Simulation summary

Calculations on a (11-20)-oriented ordered MgS0.5Se0.5 surface (space group R-3m) (5.6 Å thick film) with RPBE yield an ionization potential of 4.4 eV. Calculations on a (10-10) film of InSb (thickness ≈ 12 Å, Bi substituted for the outermost Sb) with PBE+D3 yield an ionization potential of 4.1 eV. With PBEsol, we obtain for the (100) surface of GaNO4 (space group I-4) (6.8 Å film) an ionization potential of 7.1 eV. Calculations on a (0001)-oriented β-Ge3N4 surface (space group P6_3/m) (6.2 Å thick film) with HSE06@PBE yield an ionization potential of 7.0 eV. With LDA, we obtain for a sheet of alpha-GeS (2 ML) an ionization potential of 5.1 eV. Measurements on GeS (orthorhombic (GeS-type, Pnma)) find an ionisation energy of 5.7 eV (photoemission). Calculations on the (100) surface of alpha-cristobalite SiO2 (space group P41212) (7.6 Å film) with PBEsol yield an ionization potential of 8.0 eV. Experiment gives SiO2 (amorphous) an ionisation energy of 9.4 eV. With HSE06, we obtain for a (11-20)-oriented w-InN surface (7.1 Å thick film) an ionization potential of 5.9 eV. With PBEsol, we obtain for a (11-20)-oriented ordered Si0.5Sn0.5 surface (space group P6_3mc) (4.2 Å thick hydrogen-passivated film) an ionization potential of 5.4 eV. With PBE, we obtain for a (11-20)-oriented K2Ge2CS surface (space group P3m1) (7.0 Å thick film) an ionization potential of 1.7 eV. With vdW-DF-cx, we obtain for a sheet of GeBi2Te4 (space group R-3m) (1 layer thick) an ionization potential of 5.4 eV. Calculations on a (11-20)-oriented NaFeO2 surface (space group R-3m) (4.3 Å thick film) with RPBE yield an ionization potential of 3.1 eV. Calculations on a sheet of GeS2 with r²SCAN yield an ionization potential of 5.9 eV.